Computed values

[HSE06] ordered ZnS0.625Te0.375 in No. 8: calculated max. energy gap near EF = 1.813 eV, calculated highest occupied to lowest unoccupied eigenvalue gap = 1.813 eV
[r²SCAN] Cd7Se3Te4 in P1, Br substituting for Te (site 2 of 4), 1 in 8: ΔE_sub = 0.44 eV
[rVV10] ordered PdSe1.75S0.25 in No. 156: ΔEf = -0.27 eV/atom
[r2SCAN+SOC] Pb5Ba3(100) slab in No. 63, thickness t = 11.1 Å: E_vac − EF = 2.34 eV
[N12] Ga3In4Sb7 in No. 8, Zn_In defect (site 1 of 4), 1-in-12 replacement (remark: doubtful: it includes the strain energy of another functional's geometry): ΔE_sub = 0.24 eV
[HSE06] LiPtLa2In4 in No. 6: density of states N(E) averaged over approximately EF ± 0.4 eV = 0.471 states/eV per atom
[rev-vdW-DF2] PtNbS4 in No. 10: density of states N(E) averaged over approximately EF ± 0.4 eV = 0.514 states/eV per atom
[PBEsol] ordered Zr0.4Ti0.6N in No. 71, neutral Ti_Zr defect, 50-atom cell, chemical potentials of the pure elements: energy of formation = -0.10 eV
[r²SCAN] VZnAgO4(100) slab in No. 82, thickness t = 7.6 Å: calculated direct gap Eg,dir = 2.618 eV
[PBEsol] AlRu4Nb3 in No. 123: density of states N(E) averaged over approximately EF ± 0.2 eV = 0.756 states/eV per atom, GH = 87.02 GPa, aggregate Young's modulus Y (VRH) = 233.1 GPa, elastic stiffness coefficient c11 = 379.7 GPa, elastic stiffness coefficient c12 = 164.3 GPa, elastic stiffness coefficient c13 = 191.6 GPa
[r2SCAN+rVV10] MoTaS3Se in No. 164, neutral V_Se defect, 36-atom cell, chemical potentials of the pure elements: energy of formation = 2.44 eV
[PBEsol] BaCu2Se2 in Pnma, (001) surface, 16.0 Å film: calculated band gap = 0.65 eV; vs experimental value: BaCu2Se2 (Pnma): optical gap = 1.8 eV (roughly, at room temperature, by optical transmission and diffuse reflectance, on a polycrystal)
[r2SCAN+SOC] Zn2ZrSc(110) slab in No. 123, thickness t = 6.9 Å: γ_surf = 1.58 J m⁻²
[r²SCAN] Al2CuCoRh2Ti2 in No. 115, Ni_Co defect, 1-in-4 replacement: lattice parameter a = 4.250 Å, c = 6.024 Å, avg. dopant–NN distance (8 neighbors) = 2.610 Å, change in average atomic volume = 0.126 %
[r²SCAN] CuSO4 in No. 62 (remark: not the ground state): max. atomic spin moment ms = 0.744 μB; vs experimental value: ordered moment = 0.83 μB (for Cu, 4.2 K)
[SevenNet-l3i5+D3(BJ) (machine-learned potential)] ordered Sn1.5Si1.5N4 in No. 5, neutral V_Sn defect (site 2 of 2), 28-atom cell, chemical potentials of the pure elements: energy of formation = 7.46 eV
[PBEsol] Cu6Au5Mn in No. 71: magnetic moment per atom = 0.32 μ_B/atom
[HSE06] TiTaSi in No. 127: calculated band gap = 0.00 eV
[HSE06] AlAu4Ag4 in No. 8: density of states N(E) averaged over approximately EF ± 0.4 eV = 0.246 states/eV per atom
[HISS] Al2Ni3PdHf2 in No. 115, neutral Al_Hf defect, 32-atom simulation cell: density of states N(E) averaged over approximately EF ± 0.4 eV = 0.396 states/eV per atom
[SOGGA11] chalcopyrite ZnGeP2, In_Zn defect, 1-in-10 replacement: calculated max. energy gap near EF = 0.838 eV, calculated highest occupied to lowest unoccupied eigenvalue gap = 0.000 eV; vs experimental value: undoped ZnGeP2 (chalcopyrite, I-42d): band gap = 2.2 eV (0 K, direct)
[r²SCAN] GaAuSr4(110) slab in No. 123, thickness t = 10.9 Å: γ_surf = 0.49 J m⁻²
[HSE06] CdInPSe in R3m: calculated band gap = 1.34 eV
[r2SCAN+D3(BJ)] HfSeHI in No. 160: volume = 20.5 Å^3/atom
[PBEsol] AuCuAg12 in No. 65: volume = 16.3 Å^3/atom
[PBEsol] RuTiO3 in No. 11, Cd_Ti defect, 1-in-8 replacement: total spin moment ms of the cell = 2 μB, max. atomic spin moment ms = 0.791 μB
[PBEsol] CdHg2S3 in Imm2, (010) surface, 12.4 Å film: γ_surf = 0.25 J m⁻²
[r²SCAN] Cr8N in No. 136, neutral V_Cr defect (14-fold site), 36-atom simulation cell (remark: doubtful): spin polarization near EF = -12.69 %, total spin moment ms of the cell = 3.539 μB, max. atomic spin moment ms = 2.276 μB
[HSEsol] Ga2AgRh2(100) slab in No. 127, thickness t = 7.1 Å: E_vac − EF = 4.49 eV
[r²SCAN] Ga3Al3NAs5 in Pm, neutral Ga vacancy (site 3 of 3), 24-atom cell, from the pure elements: energy of formation = 3.61 eV
[WC] TiTe4 in P4/mcc: density of states N(E) averaged over approximately EF ± 0.4 eV = 0.324 states/eV per atom
[AM05] Al3Cu2Ba in No. 63, Au_Cu defect, 1-in-8 replacement (remark: doubtful: it includes the strain energy of another functional's geometry): ΔE_sub = -0.68 eV